Calculated properties

At the HSE03 level, NaCuH2S2 (space group #5) shows a theoretical lowest direct bandgap of 3.854 eV.

At the HSE06@PBE level, ordered Mg0.5Cd0.5Si0.5Ge0.5O3 (space group #146) (+2.25% biaxial strain in the (0001) plane, other dimensions held) shows a theoretical lowest direct bandgap of 4.088 eV.

At the HSE06@PBE level, CaMgH4 (space group #11) (-1.5% biaxial strain in the (010) plane) shows a theoretical lowest direct bandgap of 4.208 eV.

In experiments on unstrained SnS2 (CdI2 type, P-3m1), the smallest direct gap is 2.88 eV (single crystal, forbidden direct transitions, optical absorption). According to PBE0@PBE, stannic sulfide (space group #122) (+1.2% shear strain between [001] and [110]) has a theoretical lowest direct bandgap of 3.249 eV.

According to DFT (PBE), CsCu2I3 (space group #63) has a theoretical lowest direct bandgap of 1.969 eV.

At the GFN1-xTB (tight binding) level, SnSi5Ge6 (space group #8) (-1.2% uniaxial strain along [100]) shows a theoretical lowest direct bandgap of 0.596 eV.

Experimentally, GaAlO3 (alloy, R-3c) has a band gap of 6.45 eV (film, XPS energy-loss onset). According to GW (G0W0@PBEsol), GaAlO3 (space group #160) has a theoretical lowest direct bandgap of 3.899 eV.

At the r²SCAN+D3(BJ) level, B4N3As (space group P-6m2) (on the lattice of B4N3P) shows a theoretical lowest direct bandgap of 0.432 eV.

At the HSEsol level, LaSi2NbO8 (space group #119) shows a theoretical lowest direct bandgap of 3.876 eV.

At the DFT (PBEsol) level, Ca3PCl3 perovskite (+3.6% shear strain between [110] and [001]) shows a theoretical lowest direct bandgap of 1.548 eV.

At the HSE06@PBE level, Ge2CO6 (space group #21) (at 2.5 GPa) shows a theoretical lowest direct bandgap of 5.333 eV.

According to HSE06@PBE, a 2D form of stannous selenide has a theoretical lowest direct bandgap of 0.974 eV.